Calculated properties

Calculations on MgGeP2 [I-42d] with r2SCAN with spin-orbit coupling yield a band gap with spin-orbit coupling in r2SCAN of 1.73 eV. Experiment gives MgGeP2 (sphalerite, F-43m) a band gap of 2.0 eV.
Calculations on Ag1 Cu1 Si1 Te4 Zn1 [I-4] with r2SCAN with spin-orbit coupling yield a band gap with spin-orbit coupling in r2SCAN of 1.11 eV.
Calculations on Ca1 Hf1 N2 [R-3m] with r2SCAN with spin-orbit coupling yield a band gap with spin-orbit coupling in r2SCAN of 0.83 eV.
With r2SCAN with spin-orbit coupling, we obtain for scheelite-type NaBiW2O8 [I-4] a band gap with spin-orbit coupling in r2SCAN of 2.92 eV. Experimentally, NaBiW2O8 (alloy, I41/a) has a band gap of 3.5 eV (300 K, optical transmission).
Calculations on Be2 Se1 Te1 [I-42d] with r2SCAN with spin-orbit coupling yield a band gap with spin-orbit coupling in r2SCAN of 2.41 eV.
Calculations on Na2 Se3 Sn2 [I2_13] with r2SCAN with spin-orbit coupling yield a band gap with spin-orbit coupling in r2SCAN of 0.91 eV.
With r2SCAN with spin-orbit coupling, we obtain for Be2SnGeAs4 [I-4] a band gap with spin-orbit coupling in r2SCAN of 0.84 eV.
With r2SCAN with spin-orbit coupling, we obtain for Lu1 Te2 Tl1 [R-3m] a band gap with spin-orbit coupling in r2SCAN of 0.62 eV.
With r2SCAN with spin-orbit coupling, we obtain for P1 Sb3 Sn2 Zn2 [C2] a band gap with spin-orbit coupling in r2SCAN of 0.13 eV.